Simulation summary

ordered PbS0.8Se0.2 (R-3m); MACE-MPA-0 (machine-learned potential); volume: 27.8 Å³ per atom
manganese diboride (P6/mmm); DFT (PBEsol) (remark: not the ground state); volume: 7.4 Å³ per atom [measured: volume = 7.92 Å³/atom (diffraction)]
ordered AlP0.375As0.625 (R3m); RPBE; volume: 23.2 Å³ per atom
beta-lithium nitride, +2.25% isotropic strain within the (10-10) plane; DFT-LDA; volume: 8.3 Å³ per atom [measured: unstrained Li3N (P6/mmm): volume = 11.36 Å³/atom (diffraction)]
Al5PAs4 (R3m); SevenNet-0+D3(BJ) (machine-learned potential); volume: 22.2 Å³ per atom
Al2NP (P3m1), +1% biaxial strain in the (0001) plane; DFT-LDA; volume: 14.9 Å³ per atom
LuScSi2O7 (C2), C2 order with 100% unlike pairs; SevenNet-0 (machine-learned potential); volume: 12.2 Å³ per atom
InAuO (Cmme), at 6 GPa; DFT (PBEsol); volume: 17.5 Å³ per atom
SnSi2O6 (C2); rigid-ion Morse (force field); volume: 14.8 Å³ per atom
zinc-blende indium(III) phosphide (F-43m), +2% isotropic strain within the (001) plane; PET-OMat-S (machine-learned potential); volume: 26.9 Å³ per atom [measured: unstrained InP (F-43m): volume = 25.41 Å³/atom (diffraction)]
Pb2SeTe (R-3m); DFT (PBE); volume: 33.1 Å³ per atom
Al2LuYO6 (I-42m); DFT (PBE); volume: 10.1 Å³ per atom